When CuVS3 [Pnma] is calculated with DFT-r2SCAN, the D_calc is 3.88 g/cm3, the energy relative to the most stable decomposition products is 81 meV/atom and the cohesive energy (E_coh) is 4.21 eV atom⁻¹.
When triclinic LiTeOF₅ (lithium teflate) [No. 1] is calculated with r2SCAN+rVV10, the energy gain upon hole self-trapping is 1.42 eV and the self-trapped hole (STH) level above Ev is 2.93 eV.
We ran DFT-r2SCAN on a dilute Cu dopant in trigonal Ta₂HfC₂ [No. 164] and found that its solution enthalpy ΔH_sol of copper is 2.03 eV, its E_sol(Cu) at the solubility limit is 2.03 eV, its volume change per Cu solute atom is -3.0 Å^3 and its solution enthalpy difference (at saturation minus from the element) is 0.00 eV.
We ran DFT-r2SCAN on rhombohedral La₅Ba₂As₃S₄ [No. 160] and found that its D_calc is 5.35 g/cm3, its energy relative to the most stable decomposition products is 11 meV/atom, its cohesive energy (E_coh) is 5.34 eV atom⁻¹ and its D(EF) is 0.27 per eV per atom.
We ran DFT-r2SCAN on tetragonal Al₂Ru₂Ge [No. 139] and found that its formation energy per atom is -0.51 eV atom⁻¹.
When the tetragonal AlNiPt₂ (101) surface [No. 123] is calculated with DFT-r2SCAN, the specific surface energy is 2.04 J/m^2.
We ran DFT-r2SCAN on an interstitial hydrogen atom in tetragonal Hf₁₈Ba₁₇N₃₆ [No. 99] and found that its single-atom hydrogen binding energy in the host is 2.00 eV and its V(host + one H atom) − V(host) is -1.2 Å^3.
When tetragonal Au₇Pd [No. 139] is calculated with DFT-r2SCAN, the magnetic moment per atom is 0.00 Bohr magnetons per atom.
When Mg2B2O5 [P-1] is calculated with DFT-HSE06, the calculated E_gap is 7.14 eV.
We ran TASK on GaAl3N4 [Pmn21] and found that its calculated E_gap is 5.08 eV. In experiments on GaAl3N4 (alloy, P63mc), the band gap is 5.2 eV (film, doped, 295 K, photoluminescence).
When the (02-21) surface of LiCuSi2B12 [R3m] is calculated with DFT-r2SCAN (remark: may be polar), the specific surface energy is 2.02 J/m^2.
When orthorhombic Pt₆Cs₃Ge₄Si₂ [No. 69] is calculated with DFT-r2SCAN, the D_calc is 8.12 g/cm3, the energy relative to the most stable decomposition products is 34 meV/atom, the cohesive energy (E_coh) is 4.60 eV atom⁻¹ and the D(EF) is 0.27 per eV per atom.
We ran DFT-r2SCAN on tetragonal Sn₁₅MoGe₃₂Si₁₆ [No. 81] and found that its formation energy per atom is 0.08 eV atom⁻¹.
We ran DFT-r2SCAN on rhombohedral TiNi₄Ge₃O₁₂ [No. 148] and found that its formation energy per atom is -1.78 eV atom⁻¹.
When MoMn7As4 [P4mm] is calculated with DFT-r2SCAN, the V/N is 15.1 Å³ per atom.
We ran DFT-r2SCAN on trigonal Zn₄Be₇Cu [No. 164] and found that its magnetic moment per atom is 0.00 Bohr magnetons per atom.
When orthorhombic Y₆Ge₅Te [No. 63] is calculated with DFT-r2SCAN, the formation energy per atom is -1.07 eV atom⁻¹.
When tetragonal Tl₃KF₄ [No. 129] is calculated with r2SCAN+rVV10, the magnetic moment per atom is 0.00 Bohr magnetons per atom.
When monoclinic RuIr₈N₂H₆As₈S₁₀ [No. 14] is calculated with rev-vdW-DF2, the formation energy per atom is -0.51 eV atom⁻¹.
When PdBi3 [P2/c] is calculated with DFT-r2SCAN, the formation energy per atom is -0.12 eV atom⁻¹.
We ran DFT-HSE06 on orthorhombic Cs₃KSO₄Te [No. 31] and found that its formation energy per atom is -1.68 eV atom⁻¹.
We ran r2SCAN+U on tetragonal Mo₂ZrMnMg₂Ba₆O₁₈ [No. 139] and found that its D_calc is 6.23 g/cm3.
When Rb2MgHfS4 [P2/c] is calculated with r2SCAN+rVV10, the D_calc is 4.37 g/cm3, the energy relative to the most stable decomposition products is 20 meV/atom and the cohesive energy (E_coh) is 4.51 eV atom⁻¹.
When monoclinic TiHfCa₂O₆ [No. 14] is calculated with DFT-r2SCAN, the r2SCAN-calculated ε_inf is 4.76.